Simulation summary

Within r2SCAN meta-GGA, TaPt5 in P2/m is found to have a lattice constant a of 3.937 Å, a lattice constant b of 4.013 Å, a lattice constant c of 6.223 Å, a density of 20.58 g/cm³, a mean distance to the nearest neighbour of 2.735 Å and a mean distance from Ta to its 12 nearest neighbours of 2.772 Å.
CoCuPt$_8$ intermetallic in #65 was studied in WC, where its magnetic moment equals 0.31 μB/atom.
Within HSE06+D3(BJ), InSe3 in P1 is found to have a volume of 27.4 Å³/atom.
Within DFT (PBEsol), rock-salt AlN (external pressure of 20 GPa) is found to have a computed smallest direct gap of 6.573 eV. In experiments on AlN (F-43m), the smallest direct gap is 5.93 eV (film, spectroscopic ellipsometry).